Simulation summary

Formula & Symmetry & observed & Method & Result \\
\hline
Au1 Ce1 Sb2 & #129 & - & DFT-r2SCAN & mean atomic volume 25.6 Å^3/atom \\
Mn1 N1 Ti3 & #221 & - & DFT-r2SCAN & enthalpy of formation -0.89 eV atom⁻¹ \\
K1 Li1 O6 P2 & #4 & - & DFT-HSE06 & calculated band-gap energy 7.32 eV \\
Cs2 Pd2 Se4 Te1 & #69 & - & DFT-r2SCAN & density 5.34 g cm⁻³; energy relative to competing phases 83 meV atom⁻¹; cohesive energy per atom 3.14 eV atom⁻¹ \\
C4 Cd3 N8 Tl2 & #12 & - & DFT-HSE06 & calculated smallest direct gap 2.53 eV \\
Ca2 F6 Li1 Na1 & #36 & - & DFT-r2SCAN & net spin moment 0.00 μ_B/atom \\
manganese(II) molybdate & #88 & MnMoO4 (C2/m): formation enthalpy -1190 kJ/mol, or -2.06 eV/atom (298 K, thermochemical tables) & DFT-r2SCAN & enthalpy of formation -2.11 eV atom⁻¹ \\
diamminenickel(II) iodide & #8 & - & r2SCAN+rVV10 & net spin moment 0.00 μ_B/atom \\
lithium digermanate & #37 & - & DFT-HSE06 & calculated band-gap energy 5.33 eV \\
BFO & #13 & - & the learned potential PET-OMATPES, at its own relaxed structure and not DFT's & volume V from ML-potential-only geometry optimization 16.39 Å^3/atom; formation energy ΔE$_f$ predicted by a machine-learned interatomic potential (MLIP) for its own relaxed structure -1.371 eV atom⁻¹; energy above hull after MLIP-only relaxation 59 meV atom⁻¹ \\
Li1 Na1 O3 Ti1 & #5 & - & DFT-HSE06 & enthalpy of formation -2.62 eV atom⁻¹ \\
zirconium nitride iodide & #14 & - & DFT-HSE06 & calculated band-gap energy 2.48 eV \\
Mo1 O8 P2 & #8 & - & the learned potential PET-MAD, at its own relaxed structure and not DFT's & volume after relaxation with a machine learning potential 13.95 Å^3/atom; ML-potential energy of formation for structures optimised with the same potential -2.125 eV atom⁻¹; ΔE$_{MLIP}$ vs. competing phases (all phases MLIP-relaxed) 47 meV atom⁻¹ \\
TlWF6 & R-3 & - & r2SCAN+rVV10 & shear modulus 11 GPa; elastic modulus (E) 29 GPa \\
POIBr2 & P-1 & - & rev-vdW-DF2 & net spin moment 0.00 μ_B/atom \\
Y2NiGe6 & Amm2 & - & DFT-r2SCAN & net spin moment 0.00 μ_B/atom \\